Formula & Symmetry & Theory & Bulk modulus B$_{0}$ [GPa] & expt. \\
\hline
Co$_{2}$Ni$_{6}$Cu$_{2}$H$_{5}$ & Cmmm & DFT-r2SCAN & 191 & - \\
LiTiCoGe & F$\bar{4}$3m & DFT-r2SCAN & 151 & - \\
Cr3W2O10 & P42nm & r2SCAN+U & 239 & - \\
CrNb$_{15}$O$_{13}$ & P4/mmm & DFT-r2SCAN & 236 & - \\
Mg$_{5}$ZnTi$_{4}$V$_{2}$N$_{12}$ & C2/m & DFT-r2SCAN & 193 & - \\
Fe$_{11}$O$_{16}$ & R$\bar{3}$m & r2SCAN+U & 178 & - \\
Mg$_{3}$Mo$_{2}$O$_{6}$ & C2/c & r2SCAN+U & 146 & - \\
orthorhombic LaFeO$_{3}$ & Pnma & DFT-r2SCAN & 175 & bulk modulus = 175 GPa (powder, 110 K, high-pressure neutron diffraction to 6.4 GPa) \\
Ti$_{7}$Mn$_{8}$AlH$_{2}$ & P4/mmm & DFT-r2SCAN & 63 & - \\
Ca$_{4}$V$_{3}$O$_{7}$ & R$\bar{3}$ & r2SCAN+U & 142 & - \\
Cr$_{3}$Co$_{7}$Ga$_{6}$ & R$\bar{3}$m & DFT-r2SCAN & 172 & - \\
Fe5ZnN2 & Cmmm & DFT-r2SCAN & 192 & - \\
TiTa$_{3}$O$_{6}$ & R$\bar{3}$ & r2SCAN+U+rVV10 & 175 & - \\
Sr$_{3}$Cu$_{2}$Tc$_{3}$O$_{10}$ & P1 & r2SCAN+U & 172 & - \\
FeB$_{3}$ & P$\bar{6}$m2 & DFT-r2SCAN & 236 & - \\
SrSn$_{4}$ & R$\bar{3}$m & r2SCAN+rVV10 & 41 & - \\
wurtzite MnO & P63mc & r2SCAN+U & 117 & MnO (rock salt, Fm-3m): bulk modulus = 149.22 GPa (280 K, isothermal, pulse ultrasonics) \\
SrCuO$_{2}$ & Cmcm & r2SCAN+U & 101 & - \\
AuPO$_{3}$ & Pnna & DFT-r2SCAN & 23 & - \\
AuCu3-type LaSn$_{3}$ & - & DFT-r2SCAN & 59 & bulk modulus = 51.5 GPa (295 K, from elastic constants of the neutron phonon dispersion) \\
Cs$_{2}$Rb$_{6}$AuTl$_{6}$In$_{5}$ & R$\bar{3}$ & r2SCAN+rVV10 & 14 & - \\
Sr$_{2}$La$_{2}$NiTa$_{2}$N$_{7}$ & Immm & DFT-PBEsol & 119 & - \\
ScNiCuAl & F$\bar{4}$3m & DFT-r2SCAN & 130 & - \\
Cd$_{3}$Mn$_{5}$O$_{8}$ & I$\bar{4}$3m & r2SCAN+U & 114 & - \\